Computed values

| Crystal | Symmetry | Case | Functional | Remark | Result | lab value |
|---|---|---|---|---|---|---|
| MgAg₂C₂O₆ | P-3 | - | DFT (LDA) | - | conduction-band effective mass 0.68 mₑ | - |
| ScMn₂ | Fd-3m | - | DFT-PBEsol | - | bulk elastic modulus 186 GPa | - |
| BaLaPd₂P₂ | P-3m1 | biaxially strained by -3.6% in the (0001) plane | SG4 | - | N(E) within ~0.2 eV of E_F 0.305 states/eV per atom; strain energy E_s 42.04 meV/atom; average in-plane stress (tensile positive) -8.732 GPa | - |
| ordered Mg₀.₂₅Cd₀.₅Zn₀.₂₅Te | R3m | - | DFT (r2SCAN) | - | a-axis lattice constant 4.538 Å; lattice constant c 89.30 Å; mass density 5.161 g cm⁻³; average nearest-neighbour interatomic distance 2.757 Å; minimum first-shell distance around Cd 2.811 Å; maximum distance from Cd to its first-shell neighbors 2.834 Å | - |
| Zn₂CrS₄ | Aem2 | - | PET-OMat-S (machine-learned potential) | doubtful: it includes the strain energy of another functional's geometry | energy difference ΔE with respect to the I-42m ordered configuration 110.2 meV/atom | - |
| PbSn₂ZnS₄ | P4mm | - | SOGGA | - | average volume per atom 22.2 Å3/atom | - |
| CaIr₂In₂ | I4/mmm | initial structure: Fmmm | MACE-MPA-0 (machine-learned potential) | - | average volume per atom 22.2 Å3/atom | - |
| Cr₂Ru₅Rh₅ | P-4m2 | - | DFT-PBEsol | - | N(E) within ~0.4 eV of E_F 1.145 states/eV per atom; energy difference ΔE with respect to the Pmmm ordered configuration -1.397 meV/atom | - |
| B₆P₃AsSb₂ | P3m1 | - | r2SCANh | - | calculated smallest valence-to-conduction band gap at the same k-point 1.970 eV | - |
| ordered Sr₀.₅Ca₁.₅IrAgN | Pmma | - | hybrid DFT (HSE06) | doubtful: it includes the strain energy of another functional's geometry | formation enthalpy -0.52 eV atom⁻¹ | - |
| Mn₂Ga₂Si | P-3m1 | (0001) in-plane biaxial strain of -3%, no out-of-plane cell relaxation | DFT-PBEsol | - | average nearest-neighbour interatomic distance 2.373 Å; minimum first-shell distance around Si 2.311 Å; maximum distance from Si to its first-shell neighbors 2.311 Å | - |
| La₂Ni₂O₇ | Fd-3m | - | PET-OMAD-S (machine-learned potential) | - | frequency of the lowest Γ-point optical mode (negative values denote imaginary frequencies) -109.9 cm⁻¹ | - |
| FeRu₃ | I4/mmm | - | DFT (r2SCAN) | - | net magnetization 0.00 Bohr magnetons per atom | - |
| YCo | Cmcm | [100] axis strained uniaxially by -3% | DFT (r2SCAN) | - | N(E) within ~0.2 eV of E_F 0.900 states/eV per atom; Fermi-surface average of v_F 1.862 10⁵ m/s; strain energy E_s 2.784 meV/atom; σ (uniaxial, tension positive) -1.682 GPa | - |
| VNi₈ | I4/mmm | - | DFT (r2SCAN) | - | N(E) within ~0.2 eV of E_F 0.944 states/eV per atom; degree of spin polarisation around E_F -60.63 %; largest single-site spin moment (m_max) 0.491 μB | - |
| cubic mercury(II) telluride | F-43m | - | Stillinger-Weber (force field) | - | average volume per atom 33.7 Å3/atom | volume 33.50 Å³/atom (diffraction) |
| ordered Mg₀.₅Cd₀.₅S | P3m1 | in the MgZnS₂ lattice | hybrid DFT (HSE06) | - | average nearest-neighbour interatomic distance 2.380 Å; mean bond length between the Cd site and its 4 nearest neighbours 2.443 Å | - |
| Mn2AlB2 MAB phase | Cmmm | +1.2% biaxial strain in the (001) plane | DFT (r2SCAN) | - | N(E) within ~0.2 eV of E_F 0.321 states/eV per atom; degree of spin polarisation around E_F 55.46 %; largest single-site spin moment (m_max) 0.552 μB; strain energy E_s 4.467 meV/atom; average in-plane stress (tensile positive) 6.559 GPa | unstrained Mn2AlB2 (Cmmm): ordered moment 0.71 μB (for Mn, 1.6 K, neutron powder diffraction) |
| TaRhCo₄ | F-43m | - | DFT (r2SCAN) | doubtful; without LO-TO splitting | highest optical phonon frequency at Γ 352 cm⁻¹ | - |
| Mg₂Ga | P-62c | at 2 GPa | DFT (r2SCAN) | - | average volume per atom 19.2 Å3/atom | Mg2Ga (P-62c) at ambient pressure: volume 20.15 Å³/atom (diffraction) |
| Ni₇PtSn₈ | P-3m1 | [1-100] axis strained uniaxially by -0.75% | HISS | - | calculated electronic band gap 0.00 eV | - |
| Mn3Ge | Pm-3m | +1.5% shear strain between [001] and [110] | PBEsol+DMFT | - | largest screened d-shell local moment in the paramagnetic phase 1.924 μB; largest instantaneous d-shell magnetic moment 2.611 μB | - |
| Hf₅C₄O | Immm | - | hybrid DFT (HSE06) | - | calculated electronic band gap 0.00 eV | - |
| Li2HfZr3N6 | Cm | - | hybrid DFT (HSE06) | - | average volume per atom 11.7 Å3/atom | - |
| Ag₅Si | Amm2 | - | DFT-PBEsol | - | N(E) within ~0.2 eV of E_F 0.279 states/eV per atom | - |
| YSc₂Pd₃ | P4/mmm | - | PET-OMat-S (machine-learned potential) | - | average volume per atom 19.4 Å3/atom | - |
| zinc-blende GaSb | F-43m | -2.4% biaxial strain in the (001) plane | PET-OMAD-S (machine-learned potential) | without LO-TO splitting | highest optical phonon frequency at Γ 224 cm⁻¹ | GaSb (F-43m): highest zone-centre phonon 226 cm⁻¹ (by Raman scattering, on a bulk sample) |
| rock-salt zinc monosulfide | - | biaxially strained by -2.4% in the (001) plane | DFT (r2SCAN) | - | average volume per atom 15.8 Å3/atom | unstrained ZnS (4-layer polytype, P63mc): volume 19.81 Å³/atom (diffraction) |
| MnZn₇ | R-3m | - | DFT-PBEsol | - | net magnetization 0.00 Bohr magnetons per atom | - |
| ordered BiInSe₂Te₀.₂₅S₀.₇₅ | Pm | - | r2SCAN0 | - | calculated electronic band gap 1.69 eV | - |
| La2PbI2 | R-3m | +0.5% biaxial strain in the (001) plane | PBEsol+D3(BJ) | doubtful: the gap is so narrow that the bands may be inverted | conduction-band effective mass 0.31 mₑ | - |
| Cu₃AgGe₂S₄Se₂ | P1 | - | DFT (LDA) | doubtful: the gap is so narrow that the bands may be inverted | directionally averaged hole effective mass (harmonic mean) 0.174 mₑ | - |